| compound | space group | case | lab value | theory | remark | result |
|---|---|---|---|---|---|---|
| PtBi2 | P-3m1 | started as C2/m | - | SevenNet-l3i5 (machine-learned potential) | - | relative energy vs. the Pa-3 polymorph 31.98 meV per atom |
| SrAl2PbO6 | I-42m | on the lattice of SrAl2TiO6 | - | PBEsol | doubtful: the gap is so narrow that the bands may be inverted | CBM effective mass 0.26 m_0 |
| NiAuSn8 | C222 | (001) in-plane biaxial strain of +3% | - | PBEsol | - | mean density of states in a window of roughly ±0.2 eV centred on EF 0.474 states/eV per atom; average in-plane normal stress (+ tensile, − compressive) 2.943 GPa |
| Zn3S2Se | Cc | -0.8% uniaxial deformation along [100] | - | HSE06@PBE | - | calculated E_gap 3.2 eV |
| PbRu2ZrO6 | P4/mmm | - | - | BLYP | doubtful | DOS at the Fermi level 0.660 states/eV per atom |
| ordered Na0.5Li0.5NbO3 | R3 | at 6 gigapascals | - | PBE | - | CBM effective mass 1.66 m_0 |
| Sb2SeTe2 | - | freestanding sheet, in-plane strain: +1.2%, biaxial | - | PBE | - | mean nearest-neighbour distance 3.019 angstrom; z_max − z_min of the atomic positions 7.010 angstrom; shortest Se–X distance (X in the first shell) 3.050 angstrom; longest Se–neighbour distance in the first coordination sphere 3.050 angstrom |
| ordered In0.5Ga0.5P0.5As0.5 | P3m1 | - | - | PBE | - | formation energy per atom -0.2 eV atom⁻¹ |
| HgBr | I4_1/amd | - | HgBr (tetragonal, I4/mmm): highest zone-centre phonon = 221 cm⁻¹ (Raman spectroscopy) | PBE+D3(BJ) | without LO-TO splitting | highest phonon wavenumber at q = 0 (without LO–TO splitting) 126 cm^-1 |
| Fe | Im-3m | NSP calculation | - | rSCAN | - | mean density of states in a window of roughly ±0.4 eV centred on EF 2.678 states/eV per atom |
| delta-AuSn | P63/mmc | +2% uniaxial strain along [1-100] | unstrained AuSn (P63/mmc): volume = 22.35 Å³/atom (diffraction) | PBEsol | - | volume per atom 23 Å³/atom |
| TiSF2 | P4/mmm | - | - | AM05 | - | elastic stiffness constant C33 286.0 GPa; elastic stiffness constant C44 33.69 GPa; νH 0.277; longitudinal acoustic velocity (polycrystalline average) 7.721 km/s; aggregate shear-wave velocity VS 4.290 km/s; elastic Debye temperature θD 547.3 K |